Calculated properties

Q: What does HSE06 give for a 2D slab of Hf1 S4 V1 in P2/m, #10 (thickness of 2 layers)?
A: The maximum spin magnetic moment on a single atom is 1.002 μ_B.

Q: What does PBEsol+U give for Cr2O3 in R-3c?
A: The maximum spin magnetic moment on a single atom is 2.847 μ_B.
Experiment gives Cr2O3 (R-3c) an ordered moment of 2.8 μB (corundum, for Cr, neutron diffraction).

Task: estimate the LDA result for a 2D slab of Cr2 Ge1 Se6 Si1.
Answer: maximum spin magnetic moment on a single atom 3.374 μ_B

Task: estimate the r2SCAN result for a neutral Nb vacancy in LuNbO4 in P2/c (24-atom cell) (remark: doubtful).
Answer: maximum spin magnetic moment on a single atom 0.945 μ_B

Task: estimate the PBE result for a (0001)-oriented surface of Gd1 H3 O3 in P6$_3$/m, #176 (film thickness 9.1 Å).
Answer: maximum spin magnetic moment on a single atom 6.794 μ_B

Q: What does PBEsol give for a 2D slab of Cl8 Mg1 Mn1 Zn2?
A: The maximum spin magnetic moment on a single atom is 4.376 μ_B.

Q: What does PW91 give for the (110) surface of Mn2GaAl in Pmmm (10.9 Å film)?
A: The maximum spin magnetic moment on a single atom is 3.111 μ_B.

Task: estimate the PBE result for a (110)-oriented surface of half-Heusler CePdBi (film thickness 4.9 Å).
Answer: maximum spin magnetic moment on a single atom 0.968 μ_B

Q: What does WC give for Be1 Co2 Fe1 in Fm$\bar{3}$m, #225?
A: The maximum spin magnetic moment on a single atom is 2.410 μ_B.

Q: What does r2SCAN give for Hf1 Mn1 O3 in R3c, #161?
A: The maximum spin magnetic moment on a single atom is 3.983 μ_B.

Q: What does HSE06 give for a sheet of VSnS3Se in P21/m (1 layer)?
A: The maximum spin magnetic moment on a single atom is 1.157 μ_B.

Q: What does SCAN give for a (11$\bar{2}$0)-oriented surface of Br3 Cs1 V1 in P6$_3$/mmc, #194 (film thickness 7.5 Å) (remark: not the ground state)?
A: The maximum spin magnetic moment on a single atom is 2.635 μ_B.

Task: estimate the HSE06 result for Li2MnFeAs2O8 in Pmc21 (remark: not the ground state).
Answer: maximum spin magnetic moment on a single atom 4.610 μ_B

Task: estimate the PBE+D3(BJ) result for $\mathrm{Bi_{Se}}$ in SbSeI (antimony selenoiodide) in Pnma, #62 (on 1 of 8 sublattice sites).
Answer: maximum spin magnetic moment on a single atom 0.135 μ_B

Task: estimate the HSE03 result for a sheet of CrSBr in Pmmn (1 layer).
Answer: maximum spin magnetic moment on a single atom 3.093 μ_B

Q: What does HSE06 give for 1T-CrTe2 in P-3m1?
A: The maximum spin magnetic moment on a single atom is 3.266 μ_B.

Q: What does PBE give for a (001)-oriented surface of wolframite-type manganese(II) tungstate (film thickness 5.0 Å)?
A: The maximum spin magnetic moment on a single atom is 4.799 μ_B.

Task: estimate the LDA result for CrF$_3$ (chromium trifluoride) in R$\bar{3}$c, #167.
Answer: maximum spin magnetic moment on a single atom 2.372 μ_B
Experiment gives it an ordered moment of 3 μB (rhombohedral VF3 type, for Cr, neutron diffraction).

Q: What does LAK give for olivine-type Mn$_2$SiS$_4$ (remark: not the ground state)?
A: The maximum spin magnetic moment on a single atom is 4.513 μ_B.

Task: estimate the HSE06 result for vanadium dioxide(R).
Answer: maximum spin magnetic moment on a single atom 0.838 μ_B

Q: What does r2SCAN give for TbAl4 in Imma?
A: The maximum spin magnetic moment on a single atom is 6.053 μ_B.

Q: What does rSCAN give for CrCl3 in C2/m?
A: The maximum spin magnetic moment on a single atom is 2.774 μ_B.
Experiment gives CrCl3 (R-3) an ordered moment of 2.86 μB (single crystal, for Cr, 5.5 K, single-crystal neutron diffraction).

Task: estimate the PBEsol result for KTiZr2O6 in Amm2.
Answer: maximum spin magnetic moment on a single atom 0.572 μ_B

Q: What does TPSS give for neutral $\mathrm{V_{Sr}}$ in cubic strontium titanium oxide in Pm$\bar{3}$m, #221 (simulation box of 40 atoms)?
A: The maximum spin magnetic moment on a single atom is 0.000 μ_B.

Q: What does r2SCAN give for Nb1 O8 Ta2 Ti1 in Imm2, #44 (remark: doubtful)?
A: The maximum spin magnetic moment on a single atom is 0.540 μ_B.

Q: What does LAK give for neutral $\mathrm{V_{As}}$ (site 1 of 4) in Al5 As4 P1 in R3m, #160 (simulation box of 40 atoms)?
A: The maximum spin magnetic moment on a single atom is 0.084 μ_B.

Task: estimate the PBEsol+U result for MnS (manganese monosulfide) in R$\bar{3}$m, #166.
Answer: maximum spin magnetic moment on a single atom 4.485 μ_B
Experiment gives MnS (α, Fm-3m) an ordered moment of 5 μB (for Mn, low temperature, neutron diffraction).

Q: What does LDA give for Ni2 P1 S6 Sb1 in P31m, #157?
A: The maximum spin magnetic moment on a single atom is 0.307 μ_B.

Task: estimate the PBE result for neutral $\mathrm{V_{Si}}$ (site 2 of 2) in Hf1 O8 Si2 Zr1 in Pm, #6 (simulation box of 24 atoms).
Answer: maximum spin magnetic moment on a single atom 1.141 μ_B

Task: estimate the PBEsol result for the (100) surface of CrTaO4 in Pmn21 (7.6 Å film).
Answer: maximum spin magnetic moment on a single atom 2.254 μ_B

Q: What does LDA give for Cr1 Na1 Se2 in R$\bar{3}$m, #166?
A: The maximum spin magnetic moment on a single atom is 3.371 μ_B.
As measured, it has an ordered moment of 2.36 μB (for Cr, powder neutron diffraction).

Q: What does PBE give for Ce2 S2 Te1 in P$\bar{3}$m1, #164?
A: The maximum spin magnetic moment on a single atom is 0.950 μ_B.